* delta-AuSn (11-24): DFT-r2SCAN work function φ 4.7 eV
* chalcopyrite copper aluminum sulfide: AMSET without the carriers' screening of phonons (r2SCAN's bands fitted to HSE06's, with spin-orbit coupling) μ_e (AMSET, 300 K) 310 cm² V⁻¹ s⁻¹, (S²σ)_max (n-type, T = 300 K, AMSET) 9.7 μW/(cm K²), Seebeck coefficient calculated with AMSET at 300 K and an electron concentration of 10¹⁹ cm⁻³ -214 μV K⁻¹, peak dimensionless figure of merit for electron carriers at 300 K with an assumed phonon thermal conductivity κ_ph 0.21, AMSET-calculated n-type mobility at 300 K along the axis with the second-highest mobility 345 cm² V⁻¹ s⁻¹, inverse electron lifetime due to polar phonons in the impurity-free crystal at 300 K 14.3 per ps
* rhombohedral YOF (space group R-3m): HSE06 with spin-orbit coupling where it matters, averaged at 300 K, over all directions average hole effective mass (HSE06) 2.75 m₀
* Mg7Al22O40 (space group Cm): r2SCAN0 total magnetic moment per atom 0.0 μB per atom
* Li3Fe5Cr10O24 (space group Cm): r2SCAN+U total magnetic moment per atom 0.3 μB per atom
* neodymium dioxymonocyanamide (space group P-3m1): DFT-r2SCAN clamped-ion permittivity ε_∞ computed with the r2SCAN functional 3.92
* LaSiH (space group Cmcm), temperature: 300, mass of: Si, mass: 72.6: Boltzmann equation in r2SCAN, with Si's mass set to 72.6 (remark: without scattering by electrons; metallic, and in good metals electrons carry most of the heat; the lattice part leaves out scattering by electrons, so may be too high) r2SCAN Boltzmann-transport lattice thermal conductivity κ_lat at 300 K, averaged over x, y and z, with the mass of one element artificially changed 15.39 W m-1 K-1, lattice thermal conductivity along the most conductive direction at 300 K (BTE, r2SCAN, atomic mass of one element changed) 21.23 W m-1 K-1, lattice thermal conductivity along the least conductive direction at 300 K (BTE, r2SCAN, one element's atomic mass modified) 9.86 W m-1 K-1, r2SCAN-BTE phonon thermal conductivity anisotropy factor (highest/lowest direction) at 300 K after changing the atomic mass of one element 2.15, isotopically pure average lattice thermal conductivity at 300 K (r2SCAN, BTE, one element's mass changed) 15.68 W m-1 K-1, κ_L along a at 300 K (BTE, r2SCAN, one element's mass modified) 15.08 W m-1 K-1
* chalcopyrite TlCuS2 (space group I-42d): DFT-r2SCAN ρ_calc 6.19 g/cm3, formation energy with respect to competing phases 1 meV/atom, atomisation energy per atom 3.29 eV atom⁻¹, density of states at the Fermi level 0.02 per eV per atom; vs lab value: density 6.32 g/cm³ (chalcopyrite)
* Al7BN8 (space group Cm): DFT-r2SCAN ΔE_f -1.5 eV atom⁻¹
* Mn2Pd7Sn3 (space group I4/mmm): DFT-r2SCAN ρ_calc 10.32 g/cm3, formation energy with respect to competing phases 19 meV/atom, atomisation energy per atom 4.26 eV atom⁻¹, density of states at the Fermi level 0.38 per eV per atom
* NdAg2Si2 (103) (space group I4/mmm): DFT-r2SCAN work function φ 4.0 eV
* zirconium phosphate sulfate (space group Pc): derived from HSE06, and from the Bethe-Salpeter equation (on r2SCAN's bands, from G0W0's gap), with any spin-orbit correction E_opt (lowest bright exciton, with any SOC correction) 6.47 eV
* LuInO3 (space group Ibca): DFT-r2SCAN B_0 165 GPa
* Li2SrBr4 (space group Pnma): DFT-HSE06 theoretical energy gap 5.4 eV
* Pd2Cu5Ga (space group Pbam): DFT-r2SCAN ΔE_f -0.2 eV atom⁻¹
* Zr4Cd2O (space group C2/m): DFT-r2SCAN superconducting gap variation across the Fermi surface (r2SCAN, SOC-corrected where applicable) 82 %, r2SCAN London penetration depth λ_L in the clean limit, including any SOC correction 90 nm, coherence length ξ of the defect-free superconductor from r2SCAN, with any correction for spin-orbit interaction 90 nm, λ⟨ω²⟩ (r2SCAN, with any SOC correction) 185 meV², logarithmic moment ω_log of the Eliashberg spectral function at the r2SCAN level, after any spin-orbit correction 13.7 meV, clean-limit depairing current density 13.9 MA/cm²
* Li2BiNi3O8 (space group R-3): Boltzmann equation in r2SCAN+U (remark: without scattering by spins) ratio of maximum to minimum directional lattice thermal conductivity at 300 K from the Boltzmann transport equation with r2SCAN+U 1.12, minimum over directions of the lattice thermal conductivity κ_l at 300 K from Boltzmann transport using r2SCAN with a Hubbard U correction 9.94 W m-1 K-1, isotropically averaged lattice contribution to the thermal conductivity at 300 K (DFT+U, r2SCAN functional) 10.33 W m-1 K-1
* Ca3GaN3 (space group P6_3/m): a fit to the RPA's screening (on r2SCAN's bands) range-separation parameter 1.30 Å⁻¹
* NiGeO3 (space group R3c): r2SCAN+U total magnetic moment per atom 0.0 μB per atom
* K3AuSn4 (space group Pmmn): r2SCAN+rVV10 aa component of the lattice thermal conductivity tensor at 300 K (BTE with r2SCAN force constants) 0.48 W m-1 K-1, phonon thermal conductivity along b at 300 K from r²SCAN Boltzmann transport calculations 0.46 W m-1 K-1, c-axis lattice thermal conductivity at 300 K from the Boltzmann transport equation with r2SCAN 1.22 W m-1 K-1, phonon mean free path at 50% cumulative lattice thermal conductivity at 300 K (BTE, r2SCAN) 16.0 nm, mean κ_lat at 300 K with no phonon–isotope scattering (r2SCAN phonon BTE) 0.72 W m-1 K-1, relative weight of four-phonon processes in the scattering of heat-conducting phonons at 300 K from r2SCAN with van der Waals interactions 19.1 %
* Rb2SnO2 (space group P2_12_12_1): HSE06+D3 average volume per atom 23 Å³ per atom; vs lab value: volume 24.10 Å³/atom (diffraction)
* Hf3C2O (space group Immm): DFT-r2SCAN modulus of rigidity (G) 170 GPa, Young modulus 411 GPa
* Zr2Fe7 (space group C2/m): DFT-r2SCAN average volume per atom 14 Å³ per atom
* Rh2HfSi (space group Fm-3m): DFT-r2SCAN mean interband contribution to Im ε between 800 and 2500 nm 14.6, volume-normalized absorption cross-section of a small spherical particle in water, averaged over λ = 700–1350 nm 8.0 μm² per μm³, volume-normalized absorption cross-section of a small spherical particle in water, averaged over λ = 400–700 nm 7.1 μm² per μm³